At the r2SCANh level, rhombohedral Sc4Ag4Te7Se (No. 160) (in the Sc4In4Te7Se lattice) shows a calculated E_g^dir of 1.086 eV. According to GLLB-SC, Ba2BiTaO6 (C2/m) (-4.5% uniaxial strain along [010]) has a calculated E_g^dir of 4.002 eV. Experiment gives Ba2BiTaO6 (R-3) a band gap of 3.2 eV (film, 40 nm, optical absorption). According to r2SCAN+rVV10, tetragonal Rb2TeAt6 (No. 87) has a calculated E_g^dir of 1.538 eV. At the B1WC level, Cs2NaInF6 (Fm-3m) shows a calculated E_g^dir of 7.559 eV. At the PBEsol+D3(BJ) level, monoclinic In3GaAl4SbAs7 (No. 6) ((100)-plane biaxial strain: +3.6%) (remark: doubtful: the gap is so narrow that the bands may be crossed or inverted) shows a calculated E_g^dir of 0.111 eV. According to GFN1-xTB (tight binding), GeSi13 (Cm) (at 0.5 GPa) has a calculated E_g^dir of 0.660 eV. At the ωB97X level, monoclinic OsO4 (No. 15) (at 1.5 GPa) shows a calculated E_g^dir of 9.556 eV and a median of the optical transition energies of 13.05 eV. At the HISS level, C16H2Br2F10N4 (P-1) (at 6 GPa) shows a calculated E_g^dir of 2.814 eV and a hole effective mass (harmonic mean over directions) of 1.768 m_e. At the rSCAN level, hexagonal ZnTe (No. 181) ((11-20)-plane biaxial strain: -3.6%) shows a calculated E_g^dir of 0.814 eV. In the lab, unstrained ZnTe (F-43m) shows a band gap of 2.39 eV (2 K). At the GW (G0W0 from r2SCAN) level, rhombohedral Hg3Zn4Te7 (No. 160) shows a calculated E_g^dir of 0.788 eV. At the r²SCAN level, trigonal Pb2H3Br (No. 164) (remark: doubtful: the gap is so narrow that the bands may be crossed or inverted) shows a calculated E_g^dir of 2.049 eV. According to HSE, rhombohedral Ga3Al5PAs7 (No. 160) has a calculated E_g^dir of 2.088 eV.